ordered In0.5Al0.25Ga0.25As0.25Sb0.75 (Amm2) was studied in GGA-PBEsol, where its lattice parameter a equals 4.389 Å, its length of lattice vector b equals 8.828 Å, its unit cell dimension c equals 12.46 Å, its crystal density equals 5.275 g/cm^3, its average nearest-neighbor distance ⟨d_NN⟩ equals 2.631 Å and its smallest first-neighbour distance of indium equals 2.658 Å.
La5O9Y (Cm) (-3.6% biaxial strain in the (010) plane) was studied in GGA-PBEsol, where its lattice parameter a equals 19.34 Å, its length of lattice vector b equals 4.018 Å, its unit cell dimension c equals 5.777 Å, its crystal density equals 6.859 g/cm^3, its average nearest-neighbor distance ⟨d_NN⟩ equals 2.324 Å and its smallest first-neighbour distance of oxygen equals 2.192 Å.
Within DFT-LDA, ordered Cd0.25Zn0.75S0.25Se0.75 (R3m) is found to have a lattice parameter a of 7.940 Å, a unit cell dimension c of 9.765 Å, a crystal density of 5.396 g/cm^3 and an average nearest-neighbor distance ⟨d_NN⟩ of 2.383 Å.
ordered In0.5Ga0.5N (P3m1) (at 6 GPa) was studied in GGA-PBE, where its lattice parameter a equals 3.346 Å, its unit cell dimension c equals 5.492 Å, its crystal density equals 6.630 g/cm^3, its average nearest-neighbor distance ⟨d_NN⟩ equals 1.991 Å and its avg. 1NN shell distance (Ga site) equals 1.924 Å.
Within GGA-PBEsol, LiFeP2O7 (P21) (-1.5% biaxial strain in the (001) plane) is found to have a lattice parameter a of 4.787 Å, a length of lattice vector b of 7.991 Å, a unit cell dimension c of 7.064 Å, a crystal density of 3.085 g/cm^3, an average nearest-neighbor distance ⟨d_NN⟩ of 1.605 Å and a smallest first-neighbour distance of oxygen of 1.518 Å. Measurements on LiFeP2O7 (P21) find a = 4.809, b = 8.057, c = 6.928 Å (neutron powder diffraction, on the paper's own axes).
Within GGA-PBEsol, Bi2FeO6Ru (R3) is found to have a lattice parameter a of 5.618 Å, a unit cell dimension c of 13.29 Å, a crystal density of 9.200 g/cm^3, an average nearest-neighbor distance ⟨d_NN⟩ of 2.069 Å, a smallest first-neighbour distance of bismuth of 2.342 Å and a maximum first-shell Bi–neighbour separation r_max of 2.421 Å.
Within DFT-LDA, In3P2As (P3m1) (-1.5% biaxial strain in the (0001) plane) is found to have a lattice parameter a of 4.103 Å, a unit cell dimension c of 10.30 Å, a crystal density of 5.319 g/cm^3, an average nearest-neighbor distance ⟨d_NN⟩ of 2.524 Å, a smallest first-neighbour distance of arsenic of 2.558 Å and a maximum first-shell As–neighbour separation r_max of 2.597 Å.
Within GGA-PBE, Br2Cs2F4Zr (P4/mmm) (+1% uniaxial strain along [001]) is found to have a lattice parameter a of 4.517 Å, a crystal density of 3.873 g/cm^3, an average nearest-neighbor distance ⟨d_NN⟩ of 2.630 Å, a smallest first-neighbour distance of zirconium of 1.982 Å, a maximum first-shell Zr–neighbour separation r_max of 1.982 Å and a mean strain normal to the load axis of -0.024 %.
Cs2F6Ti (P-3m1) (+1.5% biaxial strain in the (0001) plane) was studied in GGA-PBEsol, where its lattice parameter a equals 6.243 Å, its unit cell dimension c equals 4.929 Å, its crystal density equals 4.269 g/cm^3, its average nearest-neighbor distance ⟨d_NN⟩ equals 2.163 Å, its smallest first-neighbour distance of cesium equals 3.158 Å and its maximum first-shell Cs–neighbour separation r_max equals 3.237 Å. Experiment gives unstrained Cs2F6Ti (P-3m1) a density of 4.1 g/cm³. Experiment gives unstrained Cs2F6Ti (hexagonal, P-3m1) a = 6.15, c = 4.96 Å (X-ray diffraction).
GeS7Sb3Sc (P3m1) (-1% uniaxial strain along [0001]) was studied in rVV10, where its lattice parameter a equals 3.914 Å, its unit cell dimension c equals 21.34 Å, its crystal density equals 4.148 g/cm^3, its average nearest-neighbor distance ⟨d_NN⟩ equals 2.683 Å, its smallest first-neighbour distance of sulfur equals 2.535 Å and its maximum first-shell S–neighbour separation r_max equals 2.979 Å.
ordered Si0.5Ge0.5 (Pmna) was studied in r²SCAN, where its lattice parameter a equals 3.925 Å, its length of lattice vector b equals 7.850 Å, its unit cell dimension c equals 5.546 Å, its crystal density equals 3.915 g/cm^3, its average nearest-neighbor distance ⟨d_NN⟩ equals 2.380 Å and its smallest first-neighbour distance of silicon equals 2.358 Å.
Within GGA-PBE, ordered RuGe0.5Si0.5 (P2_1) (-1.5% uniaxial strain along [010]) is found to have a lattice parameter a of 4.835 Å, a length of lattice vector b of 4.744 Å, a unit cell dimension c of 4.851 Å, a crystal density of 9.040 g/cm^3, an average nearest-neighbor distance ⟨d_NN⟩ of 2.423 Å and a smallest first-neighbour distance of ruthenium of 2.408 Å.
Within r²SCAN, HfNbO8Ti2 (Pmmm) (at 16 GPa) is found to have a lattice parameter a of 3.005 Å, a length of lattice vector b of 6.505 Å, a unit cell dimension c of 6.533 Å, a crystal density of 6.438 g/cm^3, an average nearest-neighbor distance ⟨d_NN⟩ of 1.948 Å and a smallest first-neighbour distance of hafnium of 2.022 Å.
TaVMoO8 (Cm) (+2% uniaxial strain along [001]) was studied in r²SCAN, where its lattice parameter a equals 19.76 Å, its length of lattice vector b equals 3.727 Å, its unit cell dimension c equals 4.036 Å, its crystal density equals 5.093 g/cm^3, its average nearest-neighbor distance ⟨d_NN⟩ equals 1.776 Å and its smallest first-neighbour distance of vanadium equals 1.584 Å.
Within GGA-PBEsol, BiLiSeTe (Pmn2_1) is found to have a lattice parameter a of 4.462 Å, a length of lattice vector b of 11.51 Å, a unit cell dimension c of 4.174 Å, a crystal density of 6.545 g/cm^3, an average nearest-neighbor distance ⟨d_NN⟩ of 2.710 Å and a smallest first-neighbour distance of bismuth of 2.810 Å.
Ge2PdRu (Pmn2_1) (+0.75% biaxial strain in the (100) plane) was studied in r²SCAN, where its lattice parameter a equals 3.208 Å, its length of lattice vector b equals 5.796 Å, its unit cell dimension c equals 6.626 Å, its crystal density equals 9.509 g/cm^3, its average nearest-neighbor distance ⟨d_NN⟩ equals 2.483 Å and its smallest first-neighbour distance of palladium equals 2.460 Å.